Relaxed structures from a DFT study of F on O's site in TeO2 (P41212)

They can include metastable forms and reference structures, such as a clean host or a free molecule. Learned potentials proposed many of the starting structures, and made any amorphous part.

A periodic cell (FO31Te16, atomic moments summing to 0.7 μB), relaxed in r2SCAN with forces of up to 0.16 eV/Å left:
48
Lattice="-9.6885 0 0 0 -9.6885 0 -4.8443 -4.8443 7.7035" pbc="T T T"
Te -9.55 -4.715 0.011
Te -4.676 -4.689 0.012
O -3.042 -5.964 0.496
O -7.955 -1.165 0.479
O -3.073 -1.102 0.519
O -8.057 -6.089 0.614
O -4.19 -8.348 1.359
O -9.005 -3.575 1.413
O -4.126 -3.545 1.4
Te -2.534 -7.129 1.889
Te -7.419 -2.283 1.897
Te -2.531 -2.236 1.92
F -9.006 -8.266 2.01
Te -7.316 -7.017 2.073
O -6.029 -5.443 2.336
O -6.104 -10.353 2.413
O -10.931 -10.337 2.447
O -10.827 -5.596 2.423
O -8.522 -11.451 3.331
O -3.668 -11.401 3.332
O -3.633 -6.552 3.301
O -8.285 -6.354 3.547
Te -5.006 -9.824 3.84
Te -4.936 -4.959 3.83
Te -9.837 -9.861 3.903
Te -9.829 -4.943 3.883
O -11.519 -3.698 4.287
O -6.591 -3.713 4.345
O -11.436 -8.56 4.38
O -6.649 -8.571 4.361
O -5.514 -6.192 5.114
O -5.513 -10.978 5.237
O -10.421 -11.045 5.263
O -10.378 -6.095 5.268
Te -12.032 -12.295 5.733
Te -7.142 -12.256 5.729
Te -11.972 -7.434 5.789
Te -7.125 -7.409 5.769
O -13.38 -4.301 6.06
O -13.214 -9.056 6.329
O -8.427 -9 6.281
O -8.472 -4.138 6.255
O -6.032 -12.835 7.149
O -10.973 -12.918 7.157
O -5.975 -7.969 7.158
O -10.831 -7.943 7.2
Te -4.762 -4.78 7.559
Te -9.558 -14.383 7.696
